How well do first-principles methods describe Sb8Te9 (R-3m)?

Volume: lab: 31.85 Å³/atom (293 K, diffraction) | calculated: DFT-r2SCAN 33.82 Å³/atom; r2SCAN+D4 32.79 Å³/atom; HSE06+D3 30.16 Å³/atom; DFT (LDA) 31.2 Å³/atom; r2SCAN+rVV10 32.54 Å³/atom; PET-MAD-S 1.6+D3(BJ) (machine-learned potential) 32.4 Å³/atom; PBE+D3(BJ) 31.27 Å³/atom; rev-vdW-DF2 32.53 Å³/atom; revPBE+D3(BJ) 30.77 Å³/atom
Lattice constant c: lab: 102.69 Å (293 K, diffraction) | calculated: PBE+D3(BJ) 100.3 Å
Lattice constant a: lab: 4.274 Å (293 K, diffraction) | calculated: PBE+D3(BJ) 4.285 Å